{"formula": "Nb2CN", "sg": "P3m1", "xc": "DFT-PBE", "density of states within about 0.2 eV of the Fermi energy [states/eV per atom]": 0.714}
{"formula": "ordered Mg0.2Zn0.8O", "sg": "Cm", "case": "biaxially strained by -2.4% in the (100) plane", "xc": "DFT-PBE", "remark": "doubtful: the differences between the cells may be largely numerical noise or rounding", "harmonic mean of the directional hole effective masses [m_e]": 0.548}
{"formula": "Cu3SbS4", "sg": "I-43m", "xc": "AM05", "remark": "doubtful: it includes the strain energy of another functional's geometry", "enthalpy of formation [eV atom⁻¹]": 0.37, "experiment": "Cu3SbS4 (I-42m): formation enthalpy -248 kJ/mol (powder, 298 K, EMF)"}
{"formula": "Ge2As2Te5", "sg": "P-3m1", "case": "pressurized to 6 GPa", "xc": "hybrid DFT (HSE06)", "computed band gap [eV]": 0.00}
{"formula": "TaRuO4", "sg": "P21/c", "xc": "DFT-PBE", "net spin moment [μB per atom]": 0.14}
{"formula": "In", "sg": "Im-3m", "xc": "PBE+D3", "density of states within about 0.2 eV of the Fermi energy [states/eV per atom]": 0.479, "average electron speed at the Fermi level [10⁵ m/s]": 14.13, "elastic stiffness c11 [GPa]": 35.73, "elastic stiffness c12 [GPa]": 37.26, "elastic stiffness c44 [GPa]": 9.66}
{"formula": "Co2IrTa", "sg": "P4/mmm", "xc": "DFT-PBE", "lattice parameter a [Å]": 3.763, "length of lattice vector c [Å]": 3.713, "density ρ [g/cm3]": 15.51, "average nearest-neighbor distance [Å]": 2.643, "shortest center-to-vertex distance in the Ta coordination polyhedron [Å]": 2.643, "longest Ta bond length in the first coordination shell [Å]": 2.661}
{"formula": "K5AgSe3", "sg": "P-62m", "case": "on the lattice of Rb5AgSe3", "xc": "DFT-PBE", "average nearest-neighbor distance [Å]": 3.076, "average distance from the K site to its first coordination shell [Å]": 3.489}